We ran SevenNet-l3i5+D3(BJ) (machine-learned potential) on MgTiO3 in P4mm (remark: without LO-TO splitting) and found that its top zone-centre optical mode is 821 cm-1. In experiments on MgTiO3 (R-3), the highest zone-centre phonon is 714 cm⁻¹ (powder, 293 K, Raman spectroscopy). We ran MACE-MPA-0+D3(BJ) (machine-learned potential) on La2TaNbO8 in P2 and found that its compression modulus is 139 GPa. When IrCu in Cmmm is calculated with PBE, the heat of formation is 0.19 eV atom⁻¹. When SnGeSiN4 in Pm is calculated with PBE, the length of lattice vector a is 8.161 Å, the b-axis lattice constant is 3.152 Å, the lattice constant c is 8.217 Å, the ρ is 4.920 g/cm3, the nearest-neighbor distance averaged over all atoms is 1.817 Å and the β (conventional cell) is 118.4 degrees. When SiGe in Pnma (+3% [010] uniaxial strain) is calculated with PBE0, the computed E_gap is 1.16 eV. As measured, Si0.5Ge0.5 (alloy, amorphous) has an optical gap of 1.45 eV (film, hydrogenated a-Si,Ge:H, about 50 at.% Ge, glow discharge, Tauc plot). We ran PBEsol on ZrHfCN in R3m and found that its ρ is 10.19 g/cm3, its nearest-neighbor distance averaged over all atoms is 2.281 Å, its length of lattice vector a is 3.241 Å, its lattice constant c is 15.89 Å and its ⟨d⟩ from the Zr site to its 6 NNs is 2.308 Å. When Hf4Co7Ge6 in Im-3m is calculated with PBE (remark: doubtful: the average over energy may be far from the value at the Fermi level itself, and can even change the other way), the density of states within about 0.4 eV of the Fermi energy is 0.445 states/eV per atom. When Al5As2Sb3 in I-4m2 ((001) in-plane biaxial strain of +1.5%, no out-of-plane cell relaxation) is calculated with PBEsol, the strain energy is 4.765 meV/atom and the mean in-plane normal stress in the tension-positive convention is 1.897 GPa. When BiS2 in P-3m1 is calculated with r2SCAN+D3(BJ), the mean atomic volume is 23.6 Å³ per atom. When Li2NiIn in F-43m (-2.4% biaxial strain in the (111) plane) is calculated with SevenNet-0 (machine-learned potential), the mean atomic volume is 14.9 Å³ per atom. When GeCSi2O8 in C2 is calculated with PBE, the mean atomic volume is 12.4 Å³ per atom. When rock-salt YS in Fm-3m is calculated with PBEsol, the density of states within about 0.2 eV of the Fermi energy is 0.442 states/eV per atom, the mean Fermi velocity ⟨v_F⟩ is 8.956 10⁵ m/s and the T_m is 2544 K. When YS (Fm-3m) is measured, the melting point is 2060 °C.